- C10H2I2O2S2 (P21/c): HSE06+D3(BJ) volume 16 Å³ per atom [experimental value: volume = 16.37 Å³/atom (93 K, diffraction)]
- AuAl (P21/m), +0.5% uniaxial strain along [001]: PET-OMAD-S (machine-learned potential) (remark: doubtful: it relaxed to a cell whose proportions differ from the given one's by over 8%) volume 17 Å³ per atom
- HfRhGa (P-62m): optB88-vdW volume 17 Å³ per atom
- Kr (Im-3m): r2SCAN+D3(BJ) volume 47 Å³ per atom
- cubic GeTe (Fm-3m): HSE volume 26 Å³ per atom [experimental value: volume = 26.81 Å³/atom (diffraction)]
- Nb3S (Pm-3n): GGA-PBEsol volume 16 Å³ per atom
- FePtCu2 (I-4m2): EAM (force field) volume 12 Å³ per atom
- NbMoCo (P3m1): MACE-MPA-0 (machine-learned potential) volume 15 Å³ per atom
- MoTiSe3Te (Cm): rev-vdW-DF2 volume 22 Å³ per atom
- AlB2-type WB2 (P6/mmm): MACE-MPA-0 (machine-learned potential) volume 9 Å³ per atom [experimental value: volume = 8.03 Å³/atom (diffraction)]
- CuAu5Ga2Bi2 (P3m1): GGA-PBEsol volume 21 Å³ per atom
- Ag2PdO2 (Immm), -1% biaxial strain in the (010) plane: PET-MAD-S 1.6 (machine-learned potential) volume 14 Å³ per atom [experimental value: unstrained Ag2PdO2 (Immm): volume = 13.56 Å³/atom (diffraction)]